HSE12 run on cubic Cd3 Nd1 (space group Fm3̄m) (remark: not the ground state) finished: calculated band gap Eg = 0.00 eV
LDA run on orthorhombic Co4 Ga2 In1 Mn1 (space group Pmmm) finished: calculated band gap Eg = 0.00 eV
GGA-PBEsol run on delafossite AgAlO₂ (space group R3̄m), -0.8% biaxial strain in the (0001) plane finished: calculated band gap Eg = 1.47 eV; vs observed: unstrained AgAlO2 (3-layer polytype, R-3m): band gap 3.2 eV (powder, diffuse reflectance)
B3PW91 run on kesterite Cu2ZnSnSe4 (space group I-4) finished: calculated band gap Eg = 1.02 eV; vs observed: band gap 1.05 eV (kesterite, 300 K, direct)
HISS run on Ga2Al3P4As (space group Imm2), +1.2% biaxial strain in the (010) plane finished: calculated band gap Eg = 2.42 eV
HSE run on orthorhombic Mo1 W2 (space group Fmmm) finished: calculated band gap Eg = 0.00 eV
GW (G0W0@r2SCAN) run on rock-salt RbCl finished: calculated band gap Eg = 8.01 eV; vs observed: band gap 8.5 eV (NaCl structure)
HSEsol run on trigonal Al1 As2 B3 P2 (space group P3m1), +2% biaxial strain in the (0001) plane (remark: doubtful) finished: calculated band gap Eg = 0.20 eV
HSE run on rhombohedral Al1 In2 Lu1 S6 (space group R3) finished: calculated band gap Eg = 2.48 eV
HSEsol run on ZrGe2N4 (space group R3m) finished: calculated band gap Eg = 2.02 eV
r2SCAN+rVV10 run on trigonal Ba1 O6 Sn1 W1 (space group P312), on the lattice of BaPtWO6 finished: calculated band gap Eg = 3.06 eV
rSCAN run on orthorhombic C3 Si2 W1 (space group Imm2), +1.5% uniaxial strain along [001] finished: calculated band gap Eg = 0.00 eV
MGGAC run on Hf2TiGeO8 (space group Cmmm), on the lattice of Hf2SnGeO8 finished: calculated band gap Eg = 2.26 eV
BEEF-vdW run on rhombohedral C1 Mg1 N2 (space group R3̄m), +2.25% shear strain between [11-20] and [1-100] finished: calculated band gap Eg = 3.88 eV
HSE run on cubic Ag2 Sc1 Y1 (space group Fm3̄m) finished: calculated band gap Eg = 0.00 eV
HSE run on orthorhombic Ca2 Se4 Te1 Zn3 (space group Imm2) finished: calculated band gap Eg = 1.93 eV
LDA run on Al3AsSb2 (space group P3m1) finished: calculated band gap Eg = 0.47 eV
optB88-vdW run on Si6GeCSn4 (space group C2), -1.2% biaxial strain in the (001) plane finished: calculated band gap Eg = 0.00 eV
HSE run on 8H-SiC, at 4 GPa finished: calculated band gap Eg = 2.65 eV; vs observed: SiC (8H, P63mc) at ambient pressure: band gap 2.86 eV (indirect, exciton gap)
HSEsol run on Ti2CuGe (space group P4/mmm), -0.5% biaxial strain in the (001) plane finished: calculated band gap Eg = 0.00 eV
PBEsol+D3(BJ) run on CuCNTe (space group R3m) finished: calculated band gap Eg = 1.31 eV
HISS run on hexagonal Ba1 Ga1 Pd1 (space group P6̄m2) finished: calculated band gap Eg = 0.00 eV
rev-vdW-DF2 run on monoclinic C2 Ge1 O4 (space group C2/c) finished: calculated band gap Eg = 2.63 eV
HISS run on tetragonal Ag2 Co1 S4 Sn1 (space group I4̄2m), +0.8% biaxial strain in the (100) plane finished: calculated band gap Eg = 2.17 eV
GGA-PBEsol run on rhombohedral ordered Hg₀.₅Cd₀.₅Se (space group R3m), on the lattice of HgZnSe2 finished: calculated band gap Eg = 0.00 eV
HSE run on cubic Co2 Sn1 Y1 (space group Fm3̄m) finished: calculated band gap Eg = 0.00 eV
GGA-PBEsol run on Ruddlesden-Popper Ba₂ZrO₄, +2% uniaxial strain along [100], other dimensions held finished: calculated band gap Eg = 2.93 eV
HSE run on SrNbNO2 (space group Ima2) finished: calculated band gap Eg = 1.37 eV; vs observed: SrNbNO2 (alloy, I4/mcm): band gap 1.9 eV (optical absorption edge)
HSE06+D3(BJ) run on trigonal S1 Se1 W1 (space group P3m1) finished: calculated band gap Eg = 1.22 eV; vs observed: S1 Se1 W1 (P3m1): optical gap 1.89 eV (film, 1 layer, 4 K, reflectance contrast and photoluminescence)
optB86b-vdW run on Ni4MgSb (space group C2/m) finished: calculated band gap Eg = 0.00 eV
HSE run on monoclinic Cu1 Mo1 Nb1 Ru1 (space group P2/m) finished: calculated band gap Eg = 0.00 eV
WC run on triclinic Al1 Cd1 Ga1 S1 Se3 (space group P1), -2% biaxial strain in the (001) plane finished: calculated band gap Eg = 1.91 eV